First-principles data

Q: What does TM give for KF2H (space group P63/mmc)?
A: The average volume per atom is 16.8 Å^3/atom.
Experiment gives KF2H (I4/mcm) a volume of 13.68 Å³/atom (diffraction).

Task: estimate the r2SCAN+D3(BJ) result for beryllium selenide (space group P4/nmm, tetragonal).
Answer: average volume per atom 18.4 Å^3/atom

Task: estimate the DFT (PBEsol) result for YHfN (yttrium hafnium nitride) (space group P-6m2, hexagonal).
Answer: average volume per atom 17.1 Å^3/atom

Task: estimate the vdW-DF3-opt1 result for La3N2S (space group P-3m1, trigonal).
Answer: average volume per atom 20.3 Å^3/atom

Task: estimate the DFT (PBEsol) result for Mg2YAs2 (magnesium yttrium arsenide) (space group P-3m1, trigonal).
Answer: average volume per atom 21.8 Å^3/atom

Q: What does PET-OMat-S (machine-learned potential) give for the Co-Ni-Ga compound CoNi2Ga3 (space group P4/mmm, tetragonal)?
A: The average volume per atom is 12.2 Å^3/atom.

Q: What does PET-OMat-S (machine-learned potential) give for Cu2CrAlO4 (copper chromium aluminum oxide) (space group C2/m, monoclinic)?
A: The average volume per atom is 10.8 Å^3/atom.

Task: estimate the DFT (PBEsol) result for Mg2SnSiN4 (space group I-42m).
Answer: average volume per atom 12.1 Å^3/atom

Q: What does SCAN give for the Ru-Pt-Al compound Ru2PtAl3 (space group Cmmm, orthorhombic) (under 4.5 GPa pressure)?
A: The average volume per atom is 12.9 Å^3/atom.

Q: What does hybrid DFT (HSE06) give for BaLuO6I (space group P312) (+2% biaxial strain in the (0001) plane)?
A: The average volume per atom is 16.9 Å^3/atom.

Task: estimate the r2SCAN+D3(BJ) result for Zn2AsBr (space group I-42d, tetragonal).
Answer: average volume per atom 24.4 Å^3/atom

Task: estimate the PET-MAD-S 1.6 (machine-learned potential) result for ordered HgSe0.75Te0.25 (space group Cm, monoclinic).
Answer: average volume per atom 31.2 Å^3/atom

Task: estimate the DFT (r2SCAN) result for antiperovskite Li3TeH.
Answer: average volume per atom 14.6 Å^3/atom

Task: estimate the HSE06+D3 result for hexagonal mercury oxide (uniaxial strain ∥ [0001]: +1.6%).
Answer: average volume per atom 17.4 Å^3/atom
In the lab, unstrained HgO (Imm2) shows a volume of 16.13 Å³/atom (diffraction).

Task: estimate the PET-MAD-S 1.6 (machine-learned potential) result for MgVGe (magnesium vanadium germanide) (space group P4/nmm, tetragonal) (under 4 GPa pressure).
Answer: average volume per atom 16.2 Å^3/atom

Task: estimate the DFT (r2SCAN) result for ordered GaP0.4As0.2Sb0.4 (space group R3m, rhombohedral).
Answer: average volume per atom 24.1 Å^3/atom

Q: What does PET-OMat-S (machine-learned potential) give for the Li-V-Co-Al compound LiVCoAl (space group F-43m, cubic) (biaxial ε∥ = -2.4%, (001) plane)?
A: The average volume per atom is 11.7 Å^3/atom.

Q: What does MACE-MPA-0 (machine-learned potential) give for discandium trisulfide (space group R-3, rhombohedral) (under 1 GPa pressure)?
A: The average volume per atom is 21.5 Å^3/atom.

Q: What does DFT (PBEsol) give for Pb3Si5 (lead silicide) (space group Pmm2, orthorhombic)?
A: The average volume per atom is 26.4 Å^3/atom.

Q: What does r2SCAN+rVV10 give for Sn3O4 (space group P21/c) (+2.4% biaxial strain in the (100) plane)?
A: The average volume per atom is 16.7 Å^3/atom.

Task: estimate the DFT (PBEsol) result for the Li-Ta-Pt-Zn compound LiTaPtZn (space group F-43m, cubic).
Answer: average volume per atom 14.2 Å^3/atom

Q: What does LAK give for ScRu6P4 (scandium ruthenium phosphide) (space group P-6m2, hexagonal)?
A: The average volume per atom is 14.0 Å^3/atom.

Task: estimate the DFT (PBEsol) result for the Fe-Co-Ni compound FeCo3Ni2 (space group P2/m, monoclinic).
Answer: average volume per atom 10.5 Å^3/atom

Task: estimate the PET-OMat-S+D3(BJ) (machine-learned potential) result for sodium metaborate (space group Cmc21, orthorhombic) (uniaxial strain ∥ [010]: +3%) (remark: doubtful: it relaxed to a cell whose proportions differ from the given one's by over 8%).
Answer: average volume per atom 12.6 Å^3/atom
When unstrained NaBO2 (R-3c) is measured, the volume is 11.08 Å³/atom (diffraction).